We ran HSE06 on Ag2InAlSe4 in I-4 and found that its magnetic moment is 0.00 μB/atom.
We ran r2SCAN+rVV10 on Tl$_{3}$TaTe$_{4}$ in #217 and found that its volume is 35.7 Å³/atom.
We ran r2SCAN+rVV10 on Hg$_{5}$Cd$_{2}$ in #12 and found that its elongation of the equilibrium shape is 1.18, its flatness of the equilibrium shape is 1.002, its share of the equilibrium shape on its main form of face is 28 %, its mean surface energy of the equilibrium shape is 0.55 J/m², its formation energy of a 5 nm particle is 0.103 eV per atom and its sphericity of the equilibrium shape is 0.94.
When a Sc$_{4}$Sb$_{3}$(100) slab in #220 is calculated with RPBE, the adsorption energy of H by RPBE is -0.87 eV.
We ran r2SCAN on LaHg5 in P-62m and found that its density is 12.45 g/cm³, its energy above competing phases is 0 meV/atom, its cohesive energy is 1.39 eV/atom and its states at Fermi level is 0.33 per eV per atom.
We ran r2SCAN+rVV10 on orthorhombic Sb2Se3 in Pnma and found that its formation energy is -0.29 eV/atom. In experiments on it, the formation enthalpy is -128.7 kJ/mol (298.15 K, weighted average of two determinations, calorimetry).
When Cd$_{2}$ZnTe$_{3}$ in #9 is calculated with HSE06 with spin-orbit coupling where it matters, at 300 K, the density-of-states mass of the holes in HSE06 is 0.64 mₑ.
We ran r2SCANh on ordered Hg$_{0.75}$Cd$_{0.25}$Se in #31 and found that its theoretical least direct gap is 0.28 eV, its density is 7.34 g/cm³ and its energy above competing phases is 6 meV/atom.
When RbAgSn3 in I4mm is calculated with r2SCAN+rVV10, the bulk modulus is 43 GPa.
We ran r2SCAN on VIr$_{2}$Al$_{8}$ in #71 and found that its magnetic moment is 0.00 μB/atom.
When eta-Hf3N2 in R-3m (face: (0 0 1)) is calculated with r2SCAN, the surface energy of the lowest termination of (001) is 2.60 J/m².
We ran r2SCAN+rVV10 on BeInAlTe$_{4}$ in #82 and found that its magnetic moment is 0.00 μB/atom.
When CsCl-type MnZn is calculated with OFR2, the volume is 13.8 Å³/atom. In the lab, it shows a volume of 14.47 Å³/atom (diffraction).
When LiNbO3-type magnesium titanium trioxide is calculated with r2SCAN+U, the formation energy is -3.23 eV/atom. When MgTiO3 (R-3) is measured, the formation enthalpy is -1576.2 kJ/mol.
When EuRh3B in Pm-3m is calculated with the Hubbard-I limit (on PBEsol, with multiplets scaled to measurement), the f ion's valence in the Hubbard-I limit is 3 and the energy to bring an electron from the filled bands into the f shell, in the Hubbard-I limit is 1.2 eV.
We ran r2SCAN+rVV10 on chalcopyrite CuBSe$_{2}$ in #122 (no spin) and found that its volume is 16.7 Å³/atom.
When the (213) surface of ZrVFe in Amm2 is calculated with r2SCAN, the surface energy is 2.25 J/m2.
When H at an interstitial site in Nd$_{3}$S$_{2}$Br$_{5}$ in #62 is calculated with the study of a defect (r2SCAN+rVV10, against HSE06's band edges), the defect's formation energy in mid-gap, under the growth that favours it is 1.50 eV.
When In$_{2}$AlN$_{3}$ in #36 is calculated with r2SCAN+rVV10, the bulk modulus is 166 GPa.
When CuAlTeSe in Cc is calculated with HSE06, the theoretical band gap is 2.18 eV.
When SrSn$_{3}$ in #166 is calculated with r2SCAN+rVV10, the density is 6.42 g/cm³, the energy above competing phases is 33 meV/atom, the cohesive energy is 3.52 eV/atom and the states at Fermi level is 0.46 per eV per atom.
When a W$_{8}$Mo(110) slab in #139 (sites: 2) is calculated with the study of adsorption in the RPA (on RPBE's orbitals and structures), the energy of CO on one atom less that at its best other site, in the RPA is 0.09 eV.
We ran r2SCAN on Pd$_{4}$Ag in #166 and found that its density is 11.54 g/cm³, its energy above competing phases is 14 meV/atom, its cohesive energy is 3.87 eV/atom and its states at Fermi level is 1.16 per eV per atom.
When Sc$_{2}$Fe$_{3}$Os in #194 is calculated with r2SCAN, the magnetic moment is 1.02 μB/atom.